Q: What does a learned potential, on a structure that the potential relaxed and DFT didn't give for PbO2 (Fd-3m)?
A: The volume by a learned potential, on a structure that it relaxed and DFT didn't is 16.75 Å³ per atom, the formation energy by a learned potential, on a structure that it relaxed and DFT didn't is -0.728 eV per atom and the energy above rivals by a learned potential, on a structure that it relaxed and DFT didn't is 209 meV per atom.
When PbO2 (P42/mnm) is measured, the volume is 13.88 Å³/atom (diffraction). When PbO2 (plattnerite, P42/mnm) is measured, the formation enthalpy is -277.4 kJ/mol (298.15 K).

Q: What does a learned potential, on a structure that the potential relaxed and DFT didn't give for InAs₃O₆ (P4₃32, no. 212)?
A: The volume by a learned potential, on a structure that it relaxed and DFT didn't is 13.96 Å³ per atom, the formation energy by a learned potential, on a structure that it relaxed and DFT didn't is -1.346 eV per atom and the energy above rivals by a learned potential, on a structure that it relaxed and DFT didn't is 169 meV per atom.

Q: What does a learned potential, on a structure that the potential relaxed and DFT didn't give for GeB₂O₄ (P2₁, no. 4)?
A: The volume by a learned potential, on a structure that it relaxed and DFT didn't is 9.26 Å³ per atom, the formation energy by a learned potential, on a structure that it relaxed and DFT didn't is -2.148 eV per atom and the energy above rivals by a learned potential, on a structure that it relaxed and DFT didn't is 201 meV per atom.

Task: estimate the a learned potential, on a structure that the potential relaxed and DFT didn't result for SnTa4O11 (P6322).
Answer: volume by a learned potential, on a structure that it relaxed and DFT didn't 12.93 Å³ per atom, formation energy by a learned potential, on a structure that it relaxed and DFT didn't -2.890 eV per atom and energy above rivals by a learned potential, on a structure that it relaxed and DFT didn't 19 meV per atom

Task: estimate the a learned potential, on a structure that the potential relaxed and DFT didn't result for ScP (Fm-3m).
Answer: volume by a learned potential, on a structure that it relaxed and DFT didn't 18.51 Å³ per atom, formation energy by a learned potential, on a structure that it relaxed and DFT didn't -1.635 eV per atom and energy above rivals by a learned potential, on a structure that it relaxed and DFT didn't -271 meV per atom
In the lab, it shows a volume of 18.74 Å³/atom (diffraction) and a formation enthalpy of -343 kJ/mol (298 K, Knudsen effusion at 1767-2209 K).

Task: estimate the a learned potential, on a structure that the potential relaxed and DFT didn't result for FeMnB₆ (Cm, no. 8).
Answer: volume by a learned potential, on a structure that it relaxed and DFT didn't 7.39 Å³ per atom, formation energy by a learned potential, on a structure that it relaxed and DFT didn't -0.100 eV per atom and energy above rivals by a learned potential, on a structure that it relaxed and DFT didn't 112 meV per atom

Task: estimate the a learned potential, on a structure that the potential relaxed and DFT didn't result for GdSn3V8O27F (R-3).
Answer: volume by a learned potential, on a structure that it relaxed and DFT didn't 17.50 Å³ per atom, formation energy by a learned potential, on a structure that it relaxed and DFT didn't -2.307 eV per atom and energy above rivals by a learned potential, on a structure that it relaxed and DFT didn't 101 meV per atom

Task: estimate the a learned potential, on a structure that the potential relaxed and DFT didn't result for FeMnSi (P6₃/mcm, no. 193).
Answer: volume by a learned potential, on a structure that it relaxed and DFT didn't 11.86 Å³ per atom, formation energy by a learned potential, on a structure that it relaxed and DFT didn't -0.179 eV per atom and energy above rivals by a learned potential, on a structure that it relaxed and DFT didn't 138 meV per atom

Q: What does a learned potential, on a structure that the potential relaxed and DFT didn't give for OsC₂O₂I₂ (P2₁/c, no. 14)?
A: The volume by a learned potential, on a structure that it relaxed and DFT didn't is 23.59 Å³ per atom, the formation energy by a learned potential, on a structure that it relaxed and DFT didn't is -0.602 eV per atom and the energy above rivals by a learned potential, on a structure that it relaxed and DFT didn't is 31 meV per atom.

Q: What does a learned potential, on a structure that the potential relaxed and DFT didn't give for Ti₃₂Ba₇TeO₇₂ (Amm2, no. 38)?
A: The volume by a learned potential, on a structure that it relaxed and DFT didn't is 12.31 Å³ per atom, the formation energy by a learned potential, on a structure that it relaxed and DFT didn't is -3.276 eV per atom and the energy above rivals by a learned potential, on a structure that it relaxed and DFT didn't is 20 meV per atom.

Task: estimate the a learned potential, on a structure that the potential relaxed and DFT didn't result for In₅AgRh₄ (P4/m, no. 83).
Answer: volume by a learned potential, on a structure that it relaxed and DFT didn't 16.72 Å³ per atom, formation energy by a learned potential, on a structure that it relaxed and DFT didn't -0.422 eV per atom and energy above rivals by a learned potential, on a structure that it relaxed and DFT didn't 35 meV per atom

Task: estimate the a learned potential, on a structure that the potential relaxed and DFT didn't result for W₂AuN₃ (P-6m2, no. 187).
Answer: volume by a learned potential, on a structure that it relaxed and DFT didn't 11.18 Å³ per atom, formation energy by a learned potential, on a structure that it relaxed and DFT didn't -0.204 eV per atom and energy above rivals by a learned potential, on a structure that it relaxed and DFT didn't 109 meV per atom

Q: What does a learned potential, on a structure that the potential relaxed and DFT didn't give for CaB2C2 (Pbam)?
A: The volume by a learned potential, on a structure that it relaxed and DFT didn't is 10.82 Å³ per atom, the formation energy by a learned potential, on a structure that it relaxed and DFT didn't is -0.330 eV per atom and the energy above rivals by a learned potential, on a structure that it relaxed and DFT didn't is 85 meV per atom.

Q: What does a learned potential, on a structure that the potential relaxed and DFT didn't give for Pt₄Mo₂TiN₂ (R-3m, no. 166)?
A: The volume by a learned potential, on a structure that it relaxed and DFT didn't is 12.71 Å³ per atom, the formation energy by a learned potential, on a structure that it relaxed and DFT didn't is -0.526 eV per atom and the energy above rivals by a learned potential, on a structure that it relaxed and DFT didn't is 143 meV per atom.

Task: estimate the a learned potential, on a structure that the potential relaxed and DFT didn't result for Au3Ti8N6 (P63/mmc).
Answer: volume by a learned potential, on a structure that it relaxed and DFT didn't 11.59 Å³ per atom, formation energy by a learned potential, on a structure that it relaxed and DFT didn't -1.376 eV per atom and energy above rivals by a learned potential, on a structure that it relaxed and DFT didn't 37 meV per atom

Q: What does a learned potential, on a structure that the potential relaxed and DFT didn't give for Ta₄CuSe₈ (P-3m1, no. 164)?
A: The volume by a learned potential, on a structure that it relaxed and DFT didn't is 20.92 Å³ per atom, the formation energy by a learned potential, on a structure that it relaxed and DFT didn't is -0.891 eV per atom and the energy above rivals by a learned potential, on a structure that it relaxed and DFT didn't is 5 meV per atom.

Task: estimate the a learned potential, on a structure that the potential relaxed and DFT didn't result for Zr₃SrO₇ (Cmcm, no. 63).
Answer: volume by a learned potential, on a structure that it relaxed and DFT didn't 12.80 Å³ per atom, formation energy by a learned potential, on a structure that it relaxed and DFT didn't -3.689 eV per atom and energy above rivals by a learned potential, on a structure that it relaxed and DFT didn't 65 meV per atom

Task: estimate the a learned potential, on a structure that the potential relaxed and DFT didn't result for Co₃CsS₄ (P6/mmm, no. 191).
Answer: volume by a learned potential, on a structure that it relaxed and DFT didn't 22.39 Å³ per atom, formation energy by a learned potential, on a structure that it relaxed and DFT didn't -0.646 eV per atom and energy above rivals by a learned potential, on a structure that it relaxed and DFT didn't 63 meV per atom

Q: What does a learned potential, on a structure that the potential relaxed and DFT didn't give for Ta₃Se₄Cl₄ (P3m1, no. 156)?
A: The volume by a learned potential, on a structure that it relaxed and DFT didn't is 23.16 Å³ per atom, the formation energy by a learned potential, on a structure that it relaxed and DFT didn't is -1.105 eV per atom and the energy above rivals by a learned potential, on a structure that it relaxed and DFT didn't is 105 meV per atom.

Task: estimate the a learned potential, on a structure that the potential relaxed and DFT didn't result for Mo₂KO₅ (P2/m, no. 10).
Answer: volume by a learned potential, on a structure that it relaxed and DFT didn't 11.58 Å³ per atom, formation energy by a learned potential, on a structure that it relaxed and DFT didn't -2.070 eV per atom and energy above rivals by a learned potential, on a structure that it relaxed and DFT didn't 48 meV per atom

Task: estimate the a learned potential, on a structure that the potential relaxed and DFT didn't result for Pd₂CsAsS (Cmcm, no. 63).
Answer: volume by a learned potential, on a structure that it relaxed and DFT didn't 23.60 Å³ per atom, formation energy by a learned potential, on a structure that it relaxed and DFT didn't -0.510 eV per atom and energy above rivals by a learned potential, on a structure that it relaxed and DFT didn't 246 meV per atom

Task: estimate the a learned potential, on a structure that the potential relaxed and DFT didn't result for Ga₃Zr₆Ge₇AsTe (Pmm2, no. 25).
Answer: volume by a learned potential, on a structure that it relaxed and DFT didn't 18.59 Å³ per atom, formation energy by a learned potential, on a structure that it relaxed and DFT didn't -0.705 eV per atom and energy above rivals by a learned potential, on a structure that it relaxed and DFT didn't 34 meV per atom

Task: estimate the a learned potential, on a structure that the potential relaxed and DFT didn't result for V₂ScN (P4/nmm, no. 129).
Answer: volume by a learned potential, on a structure that it relaxed and DFT didn't 12.78 Å³ per atom, formation energy by a learned potential, on a structure that it relaxed and DFT didn't -0.954 eV per atom and energy above rivals by a learned potential, on a structure that it relaxed and DFT didn't 109 meV per atom

Task: estimate the a learned potential, on a structure that the potential relaxed and DFT didn't result for Ru7Os2Zn6 (P-3c1).
Answer: volume by a learned potential, on a structure that it relaxed and DFT didn't 13.85 Å³ per atom, formation energy by a learned potential, on a structure that it relaxed and DFT didn't 0.016 eV per atom and energy above rivals by a learned potential, on a structure that it relaxed and DFT didn't 102 meV per atom